Calculated properties

crystal & space group & case & functional & calculated E$_{g}$^dir [eV] & measured \\
\hline
MgZn2O3 & Imm2 & at 10 GPa & HSE06@PBE & 3.483 & MgZn2O3 (alloy, P63mc): band gap = 3.99 eV (film, optical transmission) \\